Simulation summary

Y$_3$BiO$_4$Se$_2$ [Amm2] | TPSS | electron effective mass m* 0.91 m_e
PbCl2-type thorium disulfide, (001) surface, film thickness 12.8 Å | PET-MAD-S 1.6+D3(BJ) (machine-learned potential) | γ$_{surf}$ 1.1 J/m²
Li2BaTa2O7 [I4/mmm], neutral Li vacancy, 24-atom cell, from the pure elements | DFT (PBEsol) | formation energy 5.0 eV
Ti$_3$CN$_2$ [C2/m], neutral V$_\text{Ti}$ (site 3 of 4), supercell of 36 atoms | r2SCAN meta-GGA | average DOS within approximately ±0.4 eV of the Fermi level 0.281 states/eV per atom
Mg$_{14}$SiGeN$_{12}$ [I222] | PET-OMAD-S (machine-learned potential) | B$_0$ 119 GPa
PZT 50/50 [P4mm], Bi$_\text{Zr}$, 1/4 substitution | DFT (PBEsol) | lattice parameter a 3.986 Å | cell parameter along the c axis 8.658 Å | average nearest-neighbor distance at the 5-coordinate dopant site 2.145 Å | change in cell volume per atom 2.500 %
YSc$_5$N$_6$ [C2/m] | DFT (PBE) | minimum interatomic distance 2.201 Å
aluminum nitride [Fm-3m], Ge$_\text{Al}$, 1/16 substitution | optB86b-vdW (remark: doubtful: the moment doesn't fit the electron count, so bands are partly filled on this k-mesh) | net spin magnetization integrated over the cell 0.551 μB | highest spin magnetic moment among all atomic sites 0.191 μB
Zn$_3$S$_2$Se [P3m1], Cd$_\text{Zn}$ (site 6 of 6), 1/18 substitution | PET-OMat-S+D3(BJ) (machine-learned potential) | energy of substitution 0.5 eV
ordered Hg$_{0.5}$Zn$_{0.5}$S [P3m1], (11-20) surface, film thickness 7.9 Å | SevenNet-0 (machine-learned potential) | γ$_{surf}$ 0.2 J/m²
InGa$_3$As$_3$Sb [Cm], (010) surface, film thickness 6.3 Å | WC (remark: doubtful: it includes the strain energy of another functional's geometry) | γ$_{surf}$ 0.6 J/m²
FeNiB2 [P21/m], (010) surface, 9.0 Å film | DFT (PBEsol) | work function φ 5.3 eV
diamond-cubic Ge [Fd-3m], (001) surface, 8.5 Å film, hydrogen-capped | DFT (PBEsol) | ionization energy 4.8 eV
MoSiC$_2$ [P3m1], P$_\text{C}$ (next to 4 Mo), 1/16 substitution | revPBE (remark: doubtful: it includes the strain energy of another functional's geometry) | energy of substitution -0.1 eV
vanadium pentoxide [Pnma] | r2SCAN meta-GGA | computed largest energy gap near the Fermi level 1.963 eV | computed E$_{LUMO}$ − E$_{HOMO}$ 1.963 eV; vs expt.: V2O5 (orthorhombic layered (Pmmn)): optical gap = 2.38 eV (optical reflectance)
Cd5SSe4 [R3m], (11-20) surface, 6.5 Å film | RPBE | electron affinity 3.8 eV
ScVSi$_2$ [Pmc2$_1$], (010) surface, film thickness 5.0 Å | DFT (PBEsol) | work function φ 3.8 eV
L10 FePd [P4/mmm] | DFT (PBE) | volume per atom 14 Å^3/atom
monoclinic sodium hydroxide, F$_\text{O}$, 25% F doping, +0.75% biaxial strain in the (010) plane | DFT (PBEsol) | lattice parameter a 3.432 Å | length of lattice vector b 3.361 Å | cell parameter along the c axis 5.697 Å | average distance from the dopant site to its nearest neighbor 1.557 Å | change in cell volume per atom -0.049 %
K$_5$Ca$_2$Bi$_3$ [I4/mmm] | DFT (PBE) (remark: doubtful) | single-crystal elastic constant C44 10.60 GPa | isotropic Poisson ratio (VRH) 0.237 | isotropic aggregate V$_P$ 2.849 km s⁻¹ | polycrystalline shear wave velocity 1.672 km s⁻¹ | Debye temperature (elastic) 158.5 K
TaNbC2 [P-6m2], (11-20) surface, 4.6 Å film | DFT (PBE) | work function φ 3.9 eV
niobium diselenide [P6$_3$/mmc], 2D slab, 1 monolayer | DFT-LDA | cleavage energy E$_{cl}$ 0.4 J/m²
ZnSiSb$_2$ [R3m], Al$_\text{Si}$, 1/13 substitution | DFT (PBEsol) | average DOS within approximately ±0.4 eV of the Fermi level 0.217 states/eV per atom
SrCa3Pb12 [Im-3m], neutral Pb vacancy, 32-atom cell, from the pure elements | DFT (PBE) (remark: doubtful) | formation energy 0.8 eV